Fe3Cr2Si3O12 (Ia-3d): theory against experiment

Volume: calculated: r²SCAN+U 9.99 Å³/atom | expt.: 9.93 Å³/atom (diffraction)